Calculated properties

compound & space group & system & lab value & functional & remark & highest Γ-point phonon frequency [cm-1] \\
\hline
CdZnO$_2$ & R3m & at 2 GPa & - & DFT (PBEsol) & without LO-TO splitting & 554 \\
B$_2$AlAsSb$_2$ & P3m1 & - & - & DFT (PBEsol) & without LO-TO splitting & 609 \\
CaLuB$_6$C$_6$ & R3m & - & - & PET-OMat-S (machine-learned potential) & doubtful: it relaxed to a cell whose proportions differ from the given one's by over 8%; without LO-TO splitting & 1158 \\
InGa$_4$AsSb$_4$ & R3m & - & - & PET-MAD-S 1.6 (machine-learned potential) & without LO-TO splitting & 251 \\
CsCl-type RbI & Pm-3m & +2% biaxial strain in the (001) plane, other dimensions held & RbI (Fm-3m): highest zone-centre phonon = 76 cm⁻¹ (film, far-infrared transmission) & DFT (PBE) & without LO-TO splitting & 41 \\
LiBaAs & P$\bar{6}$m2 & +1.2% biaxial strain in the (0001) plane & - & DFT (PBEsol) & without LO-TO splitting & 343 \\
AlB2-type VB2 & P6/mmm & +1.6% uniaxial strain along [1-100], other dimensions held & - & PET-OMat-S (machine-learned potential) & without LO-TO splitting & 895 \\
Li$_3$PS$_4$ & I$\bar{4}$2m & - & - & DFT (r2SCAN) & without LO-TO splitting & 535 \\
In6GaPAs6 & R3m & - & - & PET-OMat-S (machine-learned potential) & without LO-TO splitting & 299 \\
Ba$_2$RuNbO$_6$ & P4/mmm & - & - & MACE-MPA-0 (machine-learned potential) & without LO-TO splitting & 568 \\
Mg$_6$SeTe$_5$ & Cmmm & +1.6% biaxial strain in the (001) plane & - & DFT (PBEsol) & without LO-TO splitting & 211 \\
hexagonal WSi$_2$ & - & -3.6% biaxial strain in the (0001) plane, other dimensions held & WSi2 (I4/mmm): highest zone-centre phonon = 450 cm⁻¹ (film, Raman scattering) & DFT (PBE) & without LO-TO splitting & 466 \\
hexagonal diamond Si & P63/mmc & +4.5% biaxial strain in the (0001) plane & unstrained Si (4-layer polytype, P63/mmc): highest zone-centre phonon = 516 cm⁻¹ (powder, Raman at room temperature) & DFT-LDA & without LO-TO splitting & 493 \\
1T-HfSe$_2$ & P$\bar{3}$m1 & -4.5% biaxial strain in the (0001) plane, other dimensions held & - & rev-vdW-DF2 & without LO-TO splitting & 236 \\
Sr2HfTiO6 & I4/m & - & - & DFT (PBE) & without LO-TO splitting & 796 \\
YGaN$_2$ & Pmc2$_1$ & - & - & PET-OMat-S (machine-learned potential) & without LO-TO splitting & 625 \\
BaS & P6$_3$/mmc & +0.8% uniaxial strain along [1-100] & unstrained BaS (Fm-3m): highest zone-centre phonon = 150 cm⁻¹ (infrared reflection TO mode) & PET-OMat-S (machine-learned potential) & without LO-TO splitting & 225 \\
Mo$_2$SSe$_3$ & P$\bar{6}$m2 & - & - & PBE+D3(BJ) & without LO-TO splitting & 433 \\
SrCaTiSnO$_6$ & P4mm & - & - & SevenNet-l3i5+D3(BJ) (machine-learned potential) & without LO-TO splitting & 774 \\
wurtzite ZnSe & P6$_3$mc & - & ZnSe (zinc blende, F-43m): highest zone-centre phonon = 205 cm⁻¹ (powder, 300 K, Raman scattering) & DFT (PBE) & without LO-TO splitting & 203 \\
rock-salt HfN & Fm$\bar{3}$m & - & - & optB88-vdW & without LO-TO splitting & 494 \\
Na2VCS & P-6m2 & - & - & PET-OMat-S (machine-learned potential) & without LO-TO splitting & 613 \\
Cd$_5$HgSe$_2$Te$_4$ & P3m1 & - & - & DFT (PBE) & without LO-TO splitting & 178 \\
BaPbO2 & R-3m & - & - & MACE-MPA-0 (machine-learned potential) & without LO-TO splitting & 487 \\